Calculated properties

1. In3 O2 Y6 [#139], +2.4% biaxial strain in the (001) plane, other dimensions held: MACE-MPA-0 (machine-learned potential) strain-induced change in total energy 11.67 meV atom⁻¹, average in-plane stress (σ_xx + σ_yy)/2 (tensile > 0) 3.064 GPa
2. Li1 O3 Ta1 [#63]: DFT (PBEsol) mean atomic volume 14.0 Å^3/atom; vs measured: Li1 O3 Ta1 (R3c): volume = 10.57 Å³/atom (293 K, diffraction)
3. NaLiCoS2 [Cm]: r2SCAN meta-GGA polycrystalline transverse sound velocity 3.123 km s⁻¹, Debye temperature from elastic constants 396.2 K
4. Ge1 Pd1 Ti1 [#62], at 20 GPa: OFR2 mean atomic volume 13.9 Å^3/atom; vs measured: Ge1 Pd1 Ti1 (P-62m) at ambient pressure: volume = 15.52 Å³/atom (293 K, diffraction)
5. Al1 Cu1 Ga4 Te8 [#111], -1.5% uniaxial strain along [001]: rVV10 theoretical E_g 0.22 eV
6. β-NiMn, +2% uniaxial strain along [001]: MEAM (force field) strain-induced change in total energy -2.230 meV atom⁻¹, σ_uniaxial (tensile > 0) -3.353 GPa
7. MoNi7 [Fm-3m], -4.5% biaxial strain in the (001) plane: r2SCAN meta-GGA density of states within about 0.2 eV of the Fermi energy 0.988 states/eV per atom, spin polarization around the Fermi energy -30.05 %, largest local magnetic moment (spin contribution) 0.837 μ_B, strain-induced change in total energy 44.26 meV atom⁻¹, average in-plane stress (σ_xx + σ_yy)/2 (tensile > 0) -15.55 GPa
8. Zr4TiIn5 [P4/mmm]: HSE06 hybrid DFT theoretical E_g 0.00 eV
9. ordered Zn0.4Cd0.6S0.6Se0.4 [#160]: r2SCAN meta-GGA theoretical smallest valence-to-conduction band gap at the same k-point 1.031 eV
10. Cd2 Mg4 S3 Se3 [#156]: r2SCAN meta-GGA Debye temperature from elastic constants 256.9 K
11. Co2 Ir1 Ru1 Si4 [#47], at 15 GPa: r2SCAN meta-GGA a-axis length 3.200 Å, lattice constant b 3.733 Å, unit-cell parameter c 7.475 Å, mass density 9.735 g/cm³, average nearest-neighbor distance ⟨d_NN⟩ 2.446 Å, shortest bond length from Si to its first coordination sphere 2.440 Å
12. Ta7 W1 [#65], +2% uniaxial strain along [100]: DFT (PBEsol) theoretical E_g 0.00 eV
13. In5 Li1 S4 Se4 [#111], +1% uniaxial strain along [110]: GW (G0W0@HSE06) theoretical smallest valence-to-conduction band gap at the same k-point 2.471 eV
14. VAg5 [P2/m], at 1.5 GPa: r2SCAN meta-GGA a-axis length 4.138 Å, lattice constant b 4.047 Å, unit-cell parameter c 6.420 Å, mass density 9.629 g/cm³, average nearest-neighbor distance ⟨d_NN⟩ 2.855 Å, shortest bond length from V to its first coordination sphere 2.858 Å
15. UAu4Al [F-43m]: HSE06 hybrid DFT density of states within about 0.2 eV of the Fermi energy 1.083 states/eV per atom, spin polarization around the Fermi energy 87.09 %, largest local magnetic moment (spin contribution) 2.708 μ_B
16. Mg2 Sn1 Te4 [#121]: SG4 harmonic mean of the directional hole effective masses 0.546 m0, Hill shear modulus 8.70 GPa, Hill Young's modulus E_H 22.57 GPa, elastic stiffness c11 25.17 GPa, elastic stiffness c12 9.80 GPa
17. C15 TaCo2: revTPSS net magnetic moment μ 0.22 μB/atom
18. Ni3Sb [P63/mmc]: PBEsol+DMFT highest long-lived on-site d-electron moment in the paramagnetic (PM) phase 0.083 μ_B, max. d-shell μ_inst 0.975 μ_B, quasiparticle mass enhancement factor m*/m_b 1.506
19. Cl2 Ga1 I2 Y1 [#2]: vdW-DF harmonic mean of the directional hole effective masses 0.772 m0
20. CaIn3 [Pm-3m]: r2SCAN meta-GGA Hill shear modulus 23.28 GPa, Hill Young's modulus E_H 59.04 GPa, elastic stiffness c11 68.38 GPa, elastic stiffness c12 29.42 GPa, elastic stiffness c44 26.22 GPa, ν_H 0.268
21. ordered Hf3Ga0.5Al0.5 [#187]: DFT (PBEsol) ΔE_f -0.25 eV/atom
22. ordered Sn0.375Ge0.625Se [#1]: HSE06 hybrid DFT (remark: doubtful: it includes the strain energy of another functional's geometry) energy per atom referenced to the Cm-ordered phase with 75% unlike pairs -2.945 meV atom⁻¹
23. C3 In2 P6 [#65]: DFT-LDA density of states within about 0.4 eV of the Fermi energy 0.323 states/eV per atom
24. ordered Sn0.75Si0.75Ge0.5C [#156], at 1 GPa: DFT (PBEsol) mean atomic volume 16.4 Å^3/atom
25. Fe3 Ge1 N1 [#63]: r2SCAN meta-GGA (remark: doubtful: it includes the strain energy of another functional's geometry) ΔE_f 0.09 eV/atom
26. Nb1 Se2 Te2 Zr1 [#8]: rev-vdW-DF2 ΔE_f -0.86 eV/atom
27. Cu6 Lu1 Se8 [#225]: SevenNet-l3i5 (machine-learned potential) ΔE_f -0.25 eV/atom
28. Ga5 Rh1 U1 [#123], +2.4% uniaxial strain along [100]: MACE-MPA-0 (machine-learned potential) (remark: without LO-TO splitting) maximum zone-center phonon frequency (no LO-TO splitting) 245 cm-1
29. ordered Cd0.25Hg0.75Se0.5Te0.5 [#160], at 2 GPa: BEEF-vdW theoretical E_g 0.00 eV
30. Be4 Bi3 Cs1 [#123]: HSE06 hybrid DFT (remark: doubtful: it includes the strain energy of another functional's geometry) ΔE_f 0.21 eV/atom
31. B2 Ba1 Ga2 Se7 [#155]: MACE-MPA-0 (machine-learned potential) mean atomic volume 33.6 Å^3/atom
32. Ag3 Cd3 Mg2 [#187], -0.8% uniaxial strain along [1-100]: PET-OMAD-S (machine-learned potential) strain-induced change in total energy 0.327 meV atom⁻¹, σ_uniaxial (tensile > 0) -0.716 GPa